Simulation summary

crystal, space group, functional, remark, enthalpy of formation [eV atom⁻¹], observed
Ba3SrBi2O, Immm, PBEsol+D3, -, -1.66, -
ZrNb₃CN₃, Amm2, TM, -, -1.19, -
Y₂AsTe, R-3m, r2SCAN, -, -1.78, -
ZrSi₅C₆, R3, RPA@r²SCAN, -, -0.20, -
Na₂Pb₂S₃, C2/m, HSE06, -, -0.82, -
VMoSe₃Te, P3m1, r²SCAN+D3(BJ), -, -0.66, -
In2Au3Sb5, R3m, AM05, doubtful: it includes the strain energy of another functional's geometry, 0.11, -
YAgAs, P-6m2, RPA@r²SCAN, -, -0.75, -
ordered Cd₀.₂Zn₀.₈O, C2/m, PBEsol+D3(BJ), doubtful: it includes the strain energy of another functional's geometry, -1.32, -
ZrSn2Te6, P-31m, HSE06, doubtful: it includes the strain energy of another functional's geometry, -0.31, -
CaY3Au4Li4, Cm, PBEsol, -, -0.53, -
Ti₃Te₂Se, R32, optB88-vdW, -, -0.78, -
tetragonal SiS2, I-42d, RPA@r²SCAN, -, -0.86, "SiS2 (Ibam): formation enthalpy -250 kJ/mol (298 K, thermochemical tables)"
KBSiS4, I-4, LAK, doubtful: it includes the strain energy of another functional's geometry, -0.82, -
CaCuAs, P63/mmc, r2SCAN, -, -0.95, -
In₄Ga₂AlAsSb₆, Cm, PBEsol, -, -0.10, -
La3Tl2Ga, P-3m1, HSE06, -, -0.56, -
WTiMo₂S₈, P-6m2, rev-vdW-DF2, -, -1.11, -
Hg₃SSeTe, P3m1, r2SCAN, -, -0.20, -
HfHgTe2, R-3m, r2SCAN, -, -0.68, -
Nb₂W₃Mo₄, P-3m1, PBEsol, -, -0.09, -
Cu2In, Cmcm, SOGGA11, -, 0.00, "Cu2In (η, P63/mmc): formation enthalpy -24 kJ/mol"
SnPb₃S₈, P422, PBEsol, -, -0.33, -
SrW₂Si₂C, P4/mmm, HSE06, -, -0.20, -
ordered Zn₀.₂₅Cd₀.₇₅S₀.₂₅Se₀.₅Te₀.₂₅, Amm2, SCAN, doubtful: it includes the strain energy of another functional's geometry, -0.60, -
ordered Mg₀.₈Hg₀.₂O, I4/m, SevenNet-0 (machine-learned potential), -, -2.15, -
Si4CGe3, Amm2, LDA, -, 0.25, -
InB₄PAs₄, I-4, RPA@r²SCAN, -, -0.05, -
KTiF₅, Immm, PBEsol, -, -3.32, -
KTaF₆, Fm-3m, LDA, -, -3.53, -
ordered Hf₀.₅Zr₀.₅WV₂Ge₂, I4mm, vdW-DF2, doubtful: it includes the strain energy of another functional's geometry, -0.03, -
BaYNi₂Si₂, P4mm, r2SCAN, doubtful: it relaxed to a cell whose proportions differ from the given one's by over 8%, -0.58, -